First-principles data

Calculations on scandium vanadate in Cmcm, no. 63 with PET-OMAD-S (machine-learned potential) yield a Hill shear modulus of 46.37 GPa, an aggregate Young's modulus Y (VRH) of 117.4 GPa, a νH of 0.267, a polycrystalline longitudinal elastic wave velocity vl of 6.524 km/s, a transverse wave speed cT in a polycrystalline solid of 3.681 km/s and a Debye temperature (elastic) of 519.4 K. Calculations on HfNb2 in Cmmm (on the lattice of TaNb2) with r2SCAN yield a lowest zone-centre optic mode frequency (negative when imaginary) of 80.30 cm-1. With MACE-MPA-0 (machine-learned potential), we obtain for CsGeSbI6 in P312, no. 149 (at 1 GPa) a volume per atom of 46.6 Å³/atom. With r²SCAN+rVV10, we obtain for Ba4Zr3PbO12 in Im-3m, no. 229 a ΔHf of -3.26 eV atom⁻¹. With vdW-DF2, we obtain for CoPt3Si8 in Pm-3m, no. 221 an electronic DOS in a window of about ±0.4 eV centered on the Fermi energy of 0.314 states/eV per atom. Experiment gives CaMoO4 (I41/a) a band gap of 4.76 eV (single crystal, optical absorption edge). With r²SCAN0, we obtain for powellite (calcium molybdate) a calculated Eg^dir of 6.119 eV. Calculations on HfZrSbN in P-6m2, no. 187 with MACE-MPA-0 (machine-learned potential) yield a bulk elastic modulus of 173 GPa. With PET-OMat-S (machine-learned potential), we obtain for Sc2Ti2SiGe in Imma, no. 74 a transverse wave speed cT in a polycrystalline solid of 3.471 km/s and a Debye temperature (elastic) of 435.5 K. With PBEsol, we obtain for Mg5SSe4 in Immm, no. 71 (at 4 GPa) a volume per atom of 18.6 Å³/atom. Calculations on TaCoGe in P6_3mc, no. 186 with SevenNet-l3i5 (machine-learned potential) yield a Hill shear modulus of 68.96 GPa, an aggregate Young's modulus Y (VRH) of 184.6 GPa, a stiffness matrix element C11 of 277.0 GPa, a stiffness matrix element C12 of 147.4 GPa, a stiffness matrix element C13 of 146.5 GPa and a stiffness matrix element C33 of 274.9 GPa. With PET-OMat-S (machine-learned potential), we obtain for CaLaNi2As2 in P-3m1, no. 164 (remark: without LO-TO splitting) a highest phonon wavenumber at q = 0 (without LO–TO splitting) of 238 cm-1. With PET-MAD-S 1.6 (machine-learned potential), we obtain for iron monosilicide in Pm-3m, no. 221 (+3% biaxial strain in the (001) plane) an E_strain of 24.32 meV per atom and a half-trace of the in-plane stress tensor (compression negative) of 12.12 GPa. With LDA, we obtain for Tm2In in P63/mmc a net magnetic moment μ of 0.89 Bohr magnetons per atom. With PET-OMAD-S (machine-learned potential), we obtain for La4Ga2Pb3Ge3 in C2 a lowest zone-centre optic mode frequency (negative when imaginary) of -45.60 cm-1. Calculations on CdSiS3 in R-3, no. 148 with optPBE-vdW (remark: without LO-TO splitting) yield a highest phonon wavenumber at q = 0 (without LO–TO splitting) of 426 cm-1. With r²SCAN+SOC, we obtain for Ga4AlP4As in Imm2, no. 44 a volume per atom of 20.8 Å³/atom. With MACE-MPA-0 (machine-learned potential), we obtain for Pd2In3 in P-3m1 (-2.4% uniaxial strain along [0001]) a volume per atom of 20.4 Å³/atom. As measured, CuGaTe2 (I-42d) has a formation enthalpy of -168.2 kJ/mol. Calculations on copper gallium telluride in P-4m2, no. 115 with PET-OMAD-S+D3(BJ) (machine-learned potential) yield a ΔHf of -0.14 eV atom⁻¹. Calculations on Pb4CGe3 in P3m1, no. 156 with LDA yield an electronic DOS in a window of about ±0.2 eV centered on the Fermi energy of 0.315 states/eV per atom, a Hill shear modulus of 14.51 GPa, an aggregate Young's modulus Y (VRH) of 39.42 GPa, a stiffness matrix element C11 of 71.61 GPa, a stiffness matrix element C12 of 39.36 GPa and a stiffness matrix element C13 of 27.76 GPa. Calculations on rhombohedral BiAlO3 with r²SCAN+D3(BJ)-ATM yield a volume per atom of 11.0 Å³/atom. Calculations on AlBN2 in P-4m2, no. 115 (at 10 GPa) with PBEsol on HSE06 bands + spin-orbit coupling yield an orientation-averaged electron mobility at room temperature of 705.3 cm2/V·s, an electron mobility perpendicular to the c axis at room temperature of 818.4 cm2/V·s, a c-axis electron mobility μn (300 K) of 479.1 cm2/V·s, a hole mobility μh at room temperature (averaged over directions) of 96.21 cm2/V·s, a μh (⊥ c, 300 K) of 108.7 cm2/V·s and a c-axis hole mobility at room temperature of 71.24 cm2/V·s. With r2SCAN, we obtain for BaLaIr2Ge2 in P4mm, no. 99 a (ρλ)_c of 44.99 10⁻¹⁶ Ω m². Calculations on Ga3AlBP5 in Imm2, no. 44 with TASK yield a CBM effective mass of 0.36 mₑ. With PET-OMAD-S (machine-learned potential), we obtain for CSi3 in P-3m1, no. 164 a lowest zone-centre optic mode frequency (negative when imaginary) of 94.39 cm-1.